monoclinic CdCl3 (C2, No. 5) | DD-PBE0 | calculated Eg 5.83 eV
rhombohedral Mg2NiCu3 (R-3m, No. 166), on the lattice of Mg2IrCu3 | DFT-HSE06 | density of states within about 0.2 eV of the Fermi energy 0.248 states/eV per atom
orthorhombic Li2SiSSe2 (Imm2, No. 44) | MS0 | electron effective mass 0.45 m_e
monoclinic BeZn2SeTeS (Cm, No. 8) | PET-OMat-S (machine-learned potential) | average volume per atom 22.1 Å³/atom
tetragonal SrAg2Zn2 (I4/mmm, No. 139) | DFT-r2SCAN | density of states within about 0.2 eV of the Fermi energy 0.430 states/eV per atom
Zr4GeSn3 (P-43m) | DFT-HSE06 | calculated smallest direct gap 0.276 eV | elastic constant C11 47.50 GPa | elastic constant C12 56.03 GPa | elastic constant C44 -4.22 GPa
monoclinic Na2YSbTe4 (P2/m, No. 10) | DFT-PBEsol | enthalpy of formation -0.88 eV atom⁻¹
monoclinic In2SnGeTe4 (P2/m, No. 10) | MACE-MPA-0 (machine-learned potential) (remark: without LO-TO splitting) | highest-frequency Γ mode without LO–TO splitting 123 cm⁻¹
γ-TeO2, +3% shear strain between [010] and [001] | N12 (remark: without LO-TO splitting) | highest-frequency Γ mode without LO–TO splitting 805 cm⁻¹; vs lab value: unstrained TeO2 (P43212): highest zone-centre phonon 786 cm⁻¹ (single crystal, 85 K, Raman scattering)
orthorhombic K3InP2 (Ibam, No. 72) | DFT-PBEsol (remark: doubtful) | εs 14.2
W3Mo3Al2 (P-4m2) | DFT-PBEsol | lowest zone-centre optic mode frequency (negative when imaginary) 76.52 cm⁻¹
monoclinic Zn3CdSSe2Te (Cm, No. 8) | DFT-PBEsol (remark: doubtful) | direction-averaged optical dielectric constant 7.747 | direction-averaged n(0) 2.783
rhombohedral Mg4ZnS5 (R3m, No. 160) | DFT-PBEsol | εs 7.2
hexagonal Sc2Sn (P63/mmc, No. 194) | PET-OMat-S (machine-learned potential) | VRH shear modulus G 35.23 GPa | polycrystalline Young's modulus (Hill) 90.35 GPa | elastic constant C11 121.3 GPa | elastic constant C12 69.85 GPa | elastic constant C13 25.65 GPa | elastic constant C33 139.7 GPa
tetragonal WCu2 (I4/mmm, No. 139), on the lattice of TaCu2 | BEEF-vdW | lowest zone-centre optic mode frequency (negative when imaginary) 126.3 cm⁻¹
AlSb, +2% uniaxial strain along [110] | PBEsol+D3(BJ) | lowest zone-centre optic mode frequency (negative when imaginary) 324.6 cm⁻¹
CsCl-type RuAl, -4.5% uniaxial strain along [111] | DFT-HSE06 | lowest zone-centre optic mode frequency (negative when imaginary) 302.0 cm⁻¹
monoclinic KZrO3 (C2/m, No. 12) | DFT-r2SCAN | lowest zone-centre optic mode frequency (negative when imaginary) 97.11 cm⁻¹ | direction-averaged optical dielectric constant 3.641 | direction-averaged n(0) 1.908
orthorhombic Sr2Bi2O7 (Imma, No. 74), +1% biaxial strain in the (010) plane, other dimensions held | r2SCAN+D4 | strain energy 2.540 meV atom⁻¹ | mean biaxial stress (tension positive) 2.646 GPa
hexagonal InCl (P63/mmc, No. 194) | WC (remark: without LO-TO splitting) | highest-frequency Γ mode without LO–TO splitting 96 cm⁻¹
Ti4Co2AlGa5 (I4mm) | DFT-PBEsol | density of states within about 0.4 eV of the Fermi energy 0.729 states/eV per atom | spin polarization near the Fermi level -3.37 % | VRH shear modulus G 78.91 GPa | polycrystalline Young's modulus (Hill) 200.0 GPa | maximum zone-centre vibrational frequency of the computational cell 339.1 cm⁻¹ | maximum local spin moment 0.339 Bohr magnetons
NaGaO2 (R3m) | DFT-PBEsol | calculated Eg 3.08 eV
H2Cl3 (Fdd2) | DFT (LDA) | density of states within about 0.2 eV of the Fermi energy 0.461 states/eV per atom
tetragonal MgZr2Rh (P4mm, No. 99), at 6 GPa | MS0 | average volume per atom 18.5 Å³/atom
tetragonal Ag2MgSiO4 (I-42m, No. 121) | DFT-HSE06 | average volume per atom 13.0 Å³/atom
RbTlGe2Cl6 (R3) | DFT-r2SCAN (remark: doubtful: it relaxed to a cell whose proportions differ from the given one's by over 8%) | B0 8 GPa
cubic CaSn3Te4 (Pm-3m, No. 221) | DFT-r2SCAN | VRH shear modulus G 26.23 GPa | polycrystalline Young's modulus (Hill) 65.70 GPa | maximum zone-centre vibrational frequency of the computational cell 168.1 cm⁻¹ | Poisson's ratio (Voigt–Reuss–Hill average) 0.252 | longitudinal acoustic velocity (polycrystalline average) 3.699 km/s | polycrystalline shear wave velocity 2.129 km/s
MgMoN2 (P63/mmc) | DFT-HSE06 | calculated smallest direct gap 2.366 eV
tetragonal CsKS (P42/mmc, No. 131) | DFT-PBEsol | average volume per atom 38.3 Å³/atom
orthorhombic Ti2V2CN3 (Imm2, No. 44) | DFT-r2SCAN | density 5.695 g/cm3 | mean NN distance 2.048 Å | a-axis length 4.165 Å | lattice parameter b 4.194 Å | c-axis lattice parameter 8.401 Å | mean bond length between the V site and its 6 nearest neighbours 2.094 Å
trigonal Cd2SrAs2 (P-3m1, No. 164) | HSE12 | average volume per atom 25.9 Å³/atom
rhombohedral InAl6N7 (R3m, No. 160), -0.5% uniaxial strain along [0001] | SevenNet-0+D3(BJ) (machine-learned potential) | average volume per atom 11.1 Å³/atom